Q: What does PET-OMat-S (machine-learned potential) give for Hf2Ti2CN3 (R3m)?
A: The wavenumber of the lowest-lying optical phonon at the Brillouin zone centre (negative if imaginary) is 86.16 cm-1.

Task: estimate the HSE06@PBE result for cubic lanthanum aluminate (+3% uniaxial strain along [110], other dimensions held).
Answer: theoretical smallest valence-to-conduction band gap at the same k-point 5.040 eV
As measured, unstrained LaAlO3 (R-3c) has a band gap of 5.6 eV (single crystal, optical measurement).

Task: estimate the PBE result for tetragonal lead titanate (P4mm) (remark: doubtful: it relaxed to a cell whose proportions differ from the given one's by over 8%).
Answer: V/N 14 Å3/atom
In the lab, PbTiO3 (P4mm) shows a volume of 12.68 Å³/atom (298 K, diffraction).

Task: estimate the PBE result for PtCo3GeSi3 (R3).
Answer: V/N 12 Å3/atom

Task: estimate the r2SCAN result for Al<sub>5</sub>GaN<sub>6</sub> (P4/mmm) (on the lattice of Al5InN6).
Answer: electron effective mass m* 0.49 m0

Task: estimate the PBEsol result for Mn<sub>3</sub>FeNi<sub>12</sub> (P4/mmm) (+4.5% biaxial strain in the (001) plane, other dimensions held).
Answer: density of states within about 0.4 eV of the Fermi energy 0.964 states/eV per atom, spin polarization ratio near the Fermi energy -8.21 % and maximum spin magnetic moment on a single atom 3.196 Bohr magnetons

Q: What does PBEsol give for CuZn<sub>2</sub>O<sub>3</sub> (C2)?
A: The ⟨d⟩ from the Cu site to its 4 NNs is 1.959 Å.

Task: estimate the PET-OMat-S (machine-learned potential) result for Ta2NbTiN4 (P3m1) (-0.5% biaxial strain in the (0001) plane).
Answer: V/N 10 Å3/atom

Q: What does LDA give for ordered Hg<sub>0.5</sub>Mg<sub>0.5</sub>S (P6<sub>3</sub>mc)?
A: The hole conductivity effective mass (directional harmonic mean) is 0.302 m0, the shear modulus (VRH average) is 15.39 GPa, the Young's modulus (Voigt–Reuss–Hill average) is 42.62 GPa, the elastic tensor component C<sub>11</sub> is 85.36 GPa and the elastic tensor component C<sub>12</sub> is 56.08 GPa.

Task: estimate the SevenNet-l3i5 (machine-learned potential) result for SrPbZr<sub>2</sub>O<sub>6</sub> (P4/mmm).
Answer: V/N 15 Å3/atom

Q: What does GFN1-xTB (tight binding) give for ordered Sn<sub>0.2</sub>Si<sub>0.8</sub>C (I-4m2)?
A: The hole conductivity effective mass (directional harmonic mean) is 0.791 m0, the shear modulus (VRH average) is 119.7 GPa, the Young's modulus (Voigt–Reuss–Hill average) is 298.4 GPa, the elastic tensor component C<sub>11</sub> is 409.0 GPa and the elastic tensor component C<sub>12</sub> is 57.39 GPa.

Task: estimate the PBEsol result for ordered Ga<sub>0.5</sub>In<sub>0.5</sub>As (P-4m2) (on the lattice of GaInP2).
Answer: mean nearest-neighbor separation 2.416 Å and ⟨d⟩ from the As site to its 4 NNs 2.452 Å

Task: estimate the PW91 result for AuNi3Sn4 (P2/m).
Answer: density of states within about 0.2 eV of the Fermi energy 0.548 states/eV per atom

Task: estimate the r2SCAN result for an isolated sheet of TlGaSSe (remark: doubtful).
Answer: E<sub>vac</sub> − E<sub>VBM</sub> 5.1 eV

Q: What does PBE give for In<sub>4</sub>P<sub>2</sub>AsSb (P-42m)?
A: The bulk modulus K is 49 GPa.

Task: estimate the HSE06@PBE result for ZnSnO2 (Pm).
Answer: theoretical band gap 1.5 eV